{"compound": "WRh₃ (100)", "space_group": "Pmmn", "system": "8.6 Å thick", "method": "HISS", "work function [eV]": 5.17}
{"compound": "PbSn₄SeTe₄", "space_group": "I4/mmm", "method": "DFT (PBEsol)", "volume [Å³/atom]": 30.5}
{"compound": "BaLu2O4", "space_group": "I41/amd", "system": "S substituting for O, 1 in 16", "method": "HSE06 hybrid DFT", "substitution energy [eV]": 2.37}
{"compound": "HfNbWC₃ (112̄0)", "space_group": "P3m1", "system": "7.9 Å thick", "method": "r2SCAN meta-GGA", "surface energy [J/m2]": 3.11}
{"compound": "MnCoZn₂ (100)", "space_group": "I4/mmm", "system": "3.6 Å thick", "method": "DFT (PBEsol)", "net magnetic moment [μB/atom]": 1.09}
{"compound": "Rb₂MgZnAu₂Te₄", "space_group": "C222", "method": "DFT (PBEsol)", "formation energy [eV/atom]": -0.59}
{"compound": "Cu₃AsSe₄", "space_group": "I4̄2m", "system": "Co_As, 1 out of 4", "method": "HSEsol", "net spin moment of the cell [μB]": 2.765, "largest spin moment on one atom [μB]": 2.341}
{"compound": "InGa₃Se₃S", "system": "Zn_Ga (next to 1 In, 1 S and 2 Se) in a sheet, 1 out of 12", "method": "r2SCAN meta-GGA", "substitution energy [eV]": 0.70}
{"compound": "CaH12O6Cl2", "space_group": "P321", "system": "N substituting for O (3-fold site), 1 in 12", "method": "TASK", "remark": "doubtful", "calculated widest gap near the Fermi level [eV]": 4.127}
{"compound": "Co5Ag3", "space_group": "P2/m", "system": "neutral C interstitial, 32-atom cell, Ag-rich", "method": "r2SCAN meta-GGA", "remark": "doubtful: it includes the strain energy of another functional's geometry", "formation energy [eV]": 1.68}
{"compound": "Mg₂AgGaSe₄ (100)", "space_group": "I4̄2m", "system": "8.9 Å thick", "method": "HISS", "calculated band gap [eV]": 2.34}
{"compound": "HfTiMnRh", "system": "film with its surfaces parallel to the (110) planes, ≈9 Å thick, Mn → Re substitution at the outermost Mn sites", "method": "DFT (PBEsol)", "mean distance to the nearest neighbour [Å]": 2.585, "height between the outermost atoms [Å]": 6.874, "distance from a replaced site to the nearest atom of the rest of the film [Å]": 2.522}
{"compound": "La₂BiSbTe₂", "space_group": "P4̄m2", "system": "W_Bi, 1 out of 4", "method": "DFT (PBEsol)", "remark": "doubtful: the moment doesn't fit the electron count, so bands are partly filled on this k-mesh", "net spin moment of the cell [μB]": 2.633, "largest spin moment on one atom [μB]": 1.834}
{"compound": "ZrNi4P2", "space_group": "P42/mnm", "system": "(001) surface, 5.3 Å film", "method": "r2SCAN meta-GGA", "density of states within about 0.2 eV of the Fermi level [states/eV per atom]": 0.783}
{"compound": "post-perovskite MgGeO3", "space_group": "Cmcm", "system": "Mo substituting for Ge, 1 in 6", "method": "LDA+U", "remark": "doubtful: differences from other cells or methods may come from unequal k-meshes, smearings or other settings", "largest spin moment on one atom [μB]": 1.730}
{"compound": "HfTiS₄", "space_group": "C2/m", "method": "rVV10", "remark": "without LO-TO splitting", "highest zone-center phonon frequency [cm-1]": 338}
{"compound": "RhAl₃", "space_group": "P4₂/mnm", "method": "r2SCAN meta-GGA", "density of states within about 0.4 eV of the Fermi level [states/eV per atom]": 0.203}
{"compound": "Ba₂CuO₃", "space_group": "Immm", "system": "Sn_Cu, 1 out of 5", "method": "HSE06 hybrid DFT", "density of states within about 0.4 eV of the Fermi level [states/eV per atom]": 0.041}
{"compound": "Ag7Al", "space_group": "P-1", "system": "neutral Ag vacancy (site 4 of 4), 24-atom cell, Ag-rich", "method": "HSE06 hybrid DFT", "remark": "doubtful: it includes the strain energy of another functional's geometry", "formation energy [eV]": 0.73}
{"compound": "SrCa2Cu2", "space_group": "P4/mbm", "system": "Na substituting for Sr, 1 in 6", "method": "DFT (PBEsol)", "density of states within about 0.4 eV of the Fermi level [states/eV per atom]": 0.681}
{"compound": "SrCoSi (100)", "space_group": "P4/nmm", "system": "5.8 Å thick", "method": "SevenNet-0 (machine-learned potential)", "surface energy [J/m2]": 0.72}
{"compound": "Fr₅HF₄ (100)", "space_group": "I4/m", "system": "9.7 Å thick", "method": "HSE12+SOC", "calculated band gap [eV]": 3.11}
{"compound": "Sn₃PtS₆Se₂", "space_group": "P3m1", "system": "P_Se (next to 3 Pt), 1 out of 6", "method": "DFT-LDA", "remark": "doubtful: the moment doesn't fit the electron count, so bands are partly filled on this k-mesh", "calculated gap between filled and empty levels [eV]": 0.000}
{"compound": "Sc₂Ir₅B₂Si", "space_group": "P4/mbm", "system": "v_B×, supercell size: 40 atoms, reference: pure elements", "method": "HSE06 hybrid DFT", "remark": "doubtful: it includes the strain energy of another functional's geometry", "formation energy [eV]": 0.70}
{"compound": "Cd₂ZnSe₃", "space_group": "P31m", "experiment": "Cd2ZnSe3 (alloy, P63mc): band gap = 1.99 eV (295 K, photoluminescence)", "method": "HSE06 hybrid DFT", "calculated widest gap near the Fermi level [eV]": 1.708, "calculated gap between filled and empty levels [eV]": 1.708}
{"compound": "SnHfSe₃", "space_group": "P2₁/m", "method": "optB88-vdW", "formation energy [eV/atom]": -1.01}
{"compound": "BaZn₂Sb₂", "space_group": "P4/nmm", "method": "PET-OMat-S (machine-learned potential)", "elastic constant C44 [GPa]": 17.28, "Poisson's ratio (Hill average)": 0.360, "longitudinal speed of sound in a polycrystal [km/s]": 3.147, "transverse speed of sound in a polycrystal [km/s]": 1.470, "elastic Debye temperature [K]": 163.4}
{"compound": "MoO₃-II", "system": "Ag_Mo, 1 out of 8", "method": "optB86b-vdW", "remark": "doubtful: it includes the strain energy of another functional's geometry", "substitution energy [eV]": 12.52}
{"compound": "GaAlS₃", "system": "v_S× (next to 3 Al and 1 Ga) in a sheet, 20 atoms/cell", "method": "DFT-LDA", "remark": "doubtful", "electron affinity [eV]": 3.99}
{"compound": "BaIrO₅ (010)", "space_group": "P1̄", "system": "11.6 Å thick", "method": "MS-PBEl", "work function [eV]": 4.83}
{"compound": "Ti₃Bi", "space_group": "C2/c", "system": "Hf_Ti (10-fold site), 1 out of 24", "method": "DFT (PBEsol)", "density of states within about 0.4 eV of the Fermi level [states/eV per atom]": 1.068}
{"compound": "Hf₂ZrTiSe₈", "space_group": "C2/m", "system": "In_Hf, 1 out of 8", "method": "rVV10", "calculated gap between filled and empty levels [eV]": 0.000}